Calculated properties

r2SCAN+D4 predicts that Te2O3F2 (P-1) has a bulk modulus of 30 GPa.
r2SCAN meta-GGA predicts that FeCaSi2O6 (C2/c) has a formation energy of -2.8 eV per atom. Experiment gives it a formation enthalpy of -2840 kJ/mol (298.15 K, critical compilation of experimental data).
r2SCAN meta-GGA gives Pt2Mn (I41/amd) a mean ε2 of the transitions between bands from 800 to 2500 nm of 57.2, a mean absorption of a small sphere in water from 700 to 1350 nm of 3.5 μm² per μm³ and a mean absorption of a small sphere in water from 400 to 700 nm of 11.2 μm² per μm³.
r2SCAN meta-GGA gives Sc3Rh2Ga9 (Immm) a ratio of the second-greatest to the greatest of the three principal plasma energies of 0.83, a share of sunlight that a flat surface absorbs of 44 %, a transmittance of daylight through a film 10 nm thick of 17 %, a plasmonic quality −ε1/ε2 at 633 nm of 0.00, a reflectance at 633 nm of 56 % and a contrast of the reflectance between polarisations at 633 nm of 5 points.